When trigonal Li2TiCl6 (P-31m, #162) (on the lattice of Li2TiBr6) is calculated with HSE06+D3, the calculated smallest direct gap is 3.673 eV. We ran PBEsol on ZnSe (R3m) (+1.5% biaxial strain in the (0001) plane) and found that its CBM effective mass is 0.09 m_0. In experiments on unstrained ZnSe (phase not stated), the electron mass is 0.16 m_e (4.2 K, photoluminescence). We ran PBEsol on triclinic RbNbI5Cl (P1, #1) (remark: doubtful) and found that its CBM effective mass is 1.08 m_0. We ran LAK on hexagonal Cd3PtGa3Ge2 (P-62m, #189) (at 9 GPa) and found that its volume is 18 Å^3/atom. We ran PBEsol on rhombohedral AgBiTe2 (R-3m, #166) (started as P-3m1) and found that its volumetric mass density is 8.483 g/cm3, its mean nearest-neighbor separation is 2.992 Å, its length of lattice vector a is 4.357 Å, its lattice parameter c is 20.44 Å and its shortest distance between bismuth and a neighbouring atom is 3.138 Å. Experimentally, AgBiTe2 (phase not stated) has a density of 8.14 g/cm³ (X-ray density). We ran r2SCAN on rhombohedral Ti2Ta5 (R-3m, #166) and found that its volume is 18 Å^3/atom. When monoclinic C8H7SbTe2 (P2_1, #4) (-1% biaxial strain in the (001) plane) is calculated with r²SCAN+D3(BJ), the E(ε) − E(0) is 0.362 meV/atom and the average of the two in-plane principal stresses (tension taken as positive) is -0.410 GPa. When orthorhombic LaScPtFeZn4 (Amm2, #38) is calculated with PET-OMat-S (machine-learned potential), the lowest zone-centre optic mode frequency (negative when imaginary) is 63.97 cm-1. When orthorhombic PdRh3Ni4As2P2 (Pmm2, #25) is calculated with HSE12, the calculated band gap Eg is 0.0 eV. When Mn6CoNi (P-6m2) is calculated with PBEsol, the DOS near EF (about ±0.2 eV) is 1.263 states/eV per atom, the largest single-site spin moment (m_max) is 0.004 μ_B and the electron spin polarization in an energy window around EF is 1.31 %. When monoclinic Ag2Cr2SnS6 (C2/m, #12) (C2/m order with 33% unlike pairs) is calculated with HSE06, the largest single-site spin moment (m_max) is 3.092 μ_B. When ZnSnO2 (Pmmn) is calculated with r2SCAN, the CBM effective mass is 0.20 m_0. When orthorhombic La3ScTi5Ga6 (F222, #22) is calculated with MACE-MPA-0 (machine-learned potential), the E_f is -0.4 eV/atom. When rhombohedral NaYIn2I6 (R3, #146) is calculated with PBEsol, the CBM effective mass is 1.39 m_0. When CaAl2As2 (R-3m) (+1.8% shear strain between [1-100] and [11-20]) is calculated with PBEsol, the E(ε) − E(0) is 1.108 meV/atom and the τ is 0.859 GPa. We ran rVV10 on triclinic C12H10Cl2ZnN2O4 (P-1, #2) (-3% uniaxial strain along [100]) and found that its E(ε) − E(0) is 0.983 meV/atom and its applied uniaxial stress (σ > 0 for tension) is -0.996 GPa. We ran PBEsol on FeCo4Ni2 (R3m) and found that its DOS near EF (about ±0.2 eV) is 1.123 states/eV per atom, its electron spin polarization in an energy window around EF is -59.87 % and its largest single-site spin moment (m_max) is 2.191 μ_B. We ran WC on Zr5N4 (R-3m) (at 15 GPa) and found that its DOS near EF (about ±0.2 eV) is 0.442 states/eV per atom. We ran PBEsol on tetragonal Au3Mg (I4/mmm, #139) (+1% uniaxial strain along [001]) and found that its volume is 17 Å^3/atom. When unstrained Au3Mg (Cmcm) is measured, the volume is 16.92 Å³/atom (diffraction). We ran rVV10 on monoclinic C8H18N2O4 (C2/m, #12) and found that its E_f is -0.5 eV/atom. When monoclinic C12H9NOS2 (P2_1/c, #14) (at 2 GPa) is calculated with HSE06+D3, the length of lattice vector a is 6.685 Å, the unit cell dimension b is 6.817 Å, the lattice parameter c is 21.40 Å, the volumetric mass density is 1.686 g/cm3, the mean nearest-neighbor separation is 1.202 Å and the shortest N nearest-neighbour distance is 1.366 Å. We ran PET-OMat-S (machine-learned potential) on monoclinic ordered BaCuCrTe0.5S2.5 (Pm, #6) and found that its E_f is -0.9 eV/atom. We ran PBEsol on IrRh2Fe3Co2 (Fmmm) and found that its volume is 12 Å^3/atom. We ran MACE-MPA-0 (machine-learned potential) on monoclinic Pb3S2Br2 (C2/m, #12) and found that its E_f is -0.8 eV/atom.